Simulation summary

crystal & space group & case & theory & remark & result & lab value \\
\hline
orthorhombic copper(II) metasilicate (CuSiO3) & Pmma & Au at the Cu position, 1/6 substitution & HSE06 & not the ground state; doubtful & theoretical maximum gap around the Fermi energy 2.392 eV & undoped CuSiO3 (dehydrated dioptase, R-3): band gap = 3.52 eV (powder, 300 K, UV-VIS reflectance) \\
langasite Ba3Fe3Si2NbO14 & - & Ge at the Si position, 1/4 substitution & HSE06 & not the ground state & theoretical maximum gap around the Fermi energy 3.636 eV; theoretical E_LUMO − E_HOMO 3.636 eV; net μ_spin per cell 30 μ_B; maximum spin magnetic moment on a single atom 3.996 μ_B & - \\
tetragonal MgAg2SiS4 & I-42m & neutral vacancy on the Mg sublattice, 32-atom supercell & r2SCAN0 & doubtful: the moment doesn't fit the electron count, so bands are partly filled on this k-mesh & theoretical maximum gap around the Fermi energy 2.339 eV; theoretical E_LUMO − E_HOMO 0.000 eV; net μ_spin per cell 1.5 μ_B; maximum spin magnetic moment on a single atom 0.118 μ_B & - \\
GaAl3P2As2 & P-4m2 & - & HSE06 & - & theoretical maximum gap around the Fermi energy 2.186 eV; theoretical E_LUMO − E_HOMO 2.186 eV & - \\